Computed values

La3YO4Cl4 in I4mm by DFT (PBE) => theoretical density 5.106 g/cc, mean NN distance 2.592 Å, unit-cell parameter a 5.766 Å, c 13.92 Å, average nearest-neighbor distance at the 4-coordinate Y site 2.252 Å
β-quartz GeO₂ by DFT (PBE) => theoretical density 3.435 g/cc, unit-cell parameter a 5.427 Å, c 5.948 Å; vs experiment: GeO2 (α, tetragonal, P42/mnm): density = 6.239 g/cm³ (293 K)
Na in #229 by DFT (PBEsol) => theoretical density 1.053 g/cc, mean NN distance 3.612 Å, unit-cell parameter a 4.170 Å, average nearest-neighbor distance at the 8-coordinate Na site 3.612 Å; vs experiment: density = 0.971 g/cm³ (cubic, 298 K), a = 4.28 Å
WC-type WN by DFT (PBE) => theoretical density 15.83 g/cc, mean NN distance 2.205 Å, unit-cell parameter a 2.867 Å, c 2.914 Å, average nearest-neighbor distance at the 6-coordinate W site 2.205 Å; vs experiment: density = 15940 kg/m³, or 15.94 g/cm³ (hexagonal), a = 2.893, c = 2.826 Å (hexagonal, WC type (Bh), possibly oxygen-containing)
In₂GaAlSb₄ in #6 by DFT (PBE) => theoretical density 5.089 g/cc, mean NN distance 2.738 Å, unit-cell parameter a 7.463 Å, unit-cell edge length b 4.527 Å, c 7.856 Å, conventional unit cell angle β 90.02 degrees
TaOS in Cmmm by r2SCAN meta-GGA => theoretical density 8.245 g/cc, mean NN distance 2.180 Å, unit-cell parameter a 6.736 Å, unit-cell edge length b 8.541 Å, c 3.207 Å, average nearest-neighbor distance at the 3-coordinate S site 2.433 Å
MgZn5S6 in P3m1 by DFT (PBE) => theoretical density 3.646 g/cc, mean NN distance 2.363 Å, unit-cell parameter a 3.876 Å, c 19.03 Å, average nearest-neighbor distance at the 4-coordinate Mg site 2.424 Å
Sn3Se2Te4 in P3m1 by PBE+D3(BJ) => theoretical density 6.712 g/cc, mean NN distance 2.941 Å, unit-cell parameter a 4.177 Å, c 16.77 Å, average nearest-neighbor distance at the 6-coordinate Sn site 2.957 Å
4H-CdI2 in P63mc by PBE+D3(BJ) => theoretical density 5.722 g/cc, mean NN distance 3.001 Å, unit-cell parameter a 4.245 Å, c 13.62 Å, closest interatomic contact involving cadmium 3.000 Å; vs experiment: density = 5.67 g/cm³, a = 4.24, c = 13.67 Å (Cd(OH)Cl type (C27))
double perovskite Ba₂MnMoO₆ in #225 by DFT (PBE) => theoretical density 6.259 g/cc, mean NN distance 2.163 Å, unit-cell parameter a 8.211 Å; vs experiment: a = 8.182 Å (rock-salt-ordered double perovskite)
Sn₂Ge₂Se₃Te₃ in #8 by DFT-LDA => theoretical density 6.612 g/cc, mean NN distance 2.738 Å, unit-cell parameter a 18.88 Å, unit-cell edge length b 4.018 Å, c 6.719 Å, conventional unit cell angle β 98.98 degrees
Pt₂Ir₂SiGe₃ in #6 by DFT (PBE) => theoretical density 13.28 g/cc, mean NN distance 2.472 Å, unit-cell parameter a 5.560 Å, unit-cell edge length b 3.678 Å, c 6.240 Å, conventional unit cell angle β 90.17 degrees
hexagonal Na3Bi in P63/mmc by r2SCAN meta-GGA => theoretical density 3.916 g/cc, mean NN distance 3.191 Å, unit-cell parameter a 6.971 Å, c 5.600 Å, average nearest-neighbor distance at the 12-coordinate Na site 3.489 Å; vs experiment: density = 3.7 g/cm³ (hexagonal, calculated density), a = 5.448 Å (X-ray diffraction)
Li₂ZnMnO₄ in #187 by DFT (PBE) => theoretical density 3.950 g/cc, mean NN distance 1.913 Å, unit-cell parameter a 3.414 Å, c 8.255 Å, average nearest-neighbor distance at the 5-coordinate Mn site 1.903 Å
W₂TeO₉ in #123 by r2SCAN meta-GGA => theoretical density 6.504 g/cc, mean NN distance 1.892 Å, unit-cell parameter a 3.791 Å, c 11.36 Å, average nearest-neighbor distance at the 6-coordinate Te site 1.890 Å
SiGe3C4 in P-43m, +1% uniaxial strain along [001] by DFT (PBEsol) => theoretical density 5.293 g/cc, mean NN distance 1.930 Å, minimum distance from C to its nearest neighbors 1.903 Å, longest C–X distance (X = first-shell neighbor) 1.975 Å, average Poisson strain -0.255 %
wurtzite AlN in P63mc by DFT (PBEsol) => theoretical density 3.253 g/cc, mean NN distance 1.891 Å, unit-cell parameter a 3.114 Å, c 4.984 Å, average nearest-neighbor distance at the 4-coordinate Al site 1.894 Å; vs experiment: density = 3.26 g/cm³ (hexagonal, theoretical), a = 3.111, c = 4.98 Å
Ca₂Cu₃O₄Cl₂ in #139 by DFT-LDA => theoretical density 4.152 g/cc, mean NN distance 2.161 Å, unit-cell parameter a 5.283 Å, c 11.63 Å, average nearest-neighbor distance at the 4-coordinate Ca site 2.406 Å
InScAl₂O₆ in #14 by DFT (PBEsol) => theoretical density 4.763 g/cc, mean NN distance 1.844 Å, unit-cell parameter a 5.128 Å, unit-cell edge length b 5.119 Å, c 9.660 Å, conventional unit cell angle β 121.6 degrees
CrNi4 in I4/m by DFT (PBEsol) => theoretical density 9.153 g/cc, mean NN distance 2.432 Å, unit-cell parameter a 5.505 Å, c 3.434 Å, average nearest-neighbor distance at the 12-coordinate Cr site 2.445 Å
GaTaCGe in #160 by DFT (PBEsol) => theoretical density 8.652 g/cc, mean NN distance 2.095 Å, unit-cell parameter a 3.211 Å, avg. 1NN shell distance (Ta site) 1.950 Å
In₄BAs₂Sb₃ in #8 by DFT (PBEsol) => theoretical density 5.804 g/cc, mean NN distance 2.483 Å, unit-cell parameter a 14.16 Å, unit-cell edge length b 4.286 Å, c 10.60 Å, conventional unit cell angle β 118.8 degrees
NaScHf₂O₆ in #121 by DFT (PBE) => theoretical density 6.899 g/cc, mean NN distance 2.143 Å, unit-cell parameter a 5.527 Å, c 8.209 Å, average nearest-neighbor distance at the 6-coordinate Hf site 2.074 Å
Cs₂CaH₂Cl₂ in #123 by PBE+D3(BJ) => theoretical density 2.946 g/cc, mean NN distance 2.751 Å, unit-cell parameter a 4.755 Å, c 9.446 Å, average nearest-neighbor distance at the 8-coordinate Cs site 3.360 Å